OFR2 gives cobalt palladium germanide (CoPd3Ge2) (P3m1, no. 156) a net magnetization of 0.2 μB per atom.

rVV10 gives C4H9Cl2F3O3PTeSb (P2_1/c, no. 14) (remark: doubtful: two programs disagree under rVV10) a hole conductivity effective mass (directional harmonic mean) of 3.783 m_e.

WC gives double perovskite BiCuCs2Cl6 a formation energy from the elements of -1.6 eV/atom.

r2SCAN+D3(BJ)-ATM predicts that SC16 gallium arsenide (+2.4% biaxial strain in the (001) plane, other dimensions held) has a strain-induced change in total energy of 12.23 meV atom⁻¹ and an average in-plane stress (tensile positive) of 3.738 GPa.

PBEsol+DMFT predicts that intermetallic Be5Fe (F-43m, no. 216) (-3% uniaxial strain along [001]) has a maximum dynamically screened moment of a d shell in the paramagnetic state of 0.749 μ_B, a highest instantaneous on-site magnetic moment of the d electrons of 1.734 μ_B and a quasi-particle mass in units of the bare band mass of 1.732.

PBEsol predicts that LiBSe2 (I-42d, no. 122) has a lowest zone-centre optic mode frequency (negative when imaginary) of 84.65 cm⁻¹, a strong-absorption edge at α = 10 × 10⁴ cm⁻¹ of 3.706 eV, a reflectivity R(λ = 589 nm) of 22.94 %, a refractive index at a wavelength of 589 nm of 2.839, a 589 nm extinction coefficient of 0.000 and a refractive index at a wavelength of 193 nm of 2.292.

PET-OMat-S (machine-learned potential) gives W (Fm-3m) a mean atomic volume of 16 A^3/atom. In experiments on W (Im-3m), the volume is 15.85 Å³/atom (298 K, diffraction).

HSE06 gives AgHg2InSe2S2 (Pc) (remark: doubtful: it includes the strain energy of another functional's geometry) a relative energy E_rel (reference: Fmm2 ordering) of -2.266 meV atom⁻¹.

B3PW91 predicts that gadolinium potassium selenide (GdKSe2) (R-3m, no. 166) (on the lattice of GdTlSe2) has a net magnetization of 1.8 μB per atom.

PBEsol+DMFT gives La4CoBi2 (I4/mmm) a maximum dynamically screened moment of a d shell in the paramagnetic state of 0.087 μ_B, a highest instantaneous on-site magnetic moment of the d electrons of 1.387 μ_B and a quasi-particle mass in units of the bare band mass of 1.027.

r2SCAN predicts that Ti2Sn2CaSr2BaO12 (R3m, no. 160) has a hole conductivity effective mass (directional harmonic mean) of 1.213 m_e.

HSE06 predicts that ZnO (zinc oxide) (P3m1, no. 156) (+2.4% uniaxial strain along [11-20]) has a theoretical E_gap of 2.4 eV. When unstrained ZnO (wurtzite, P63mc) is measured, the band gap is 3.37 eV (bulk).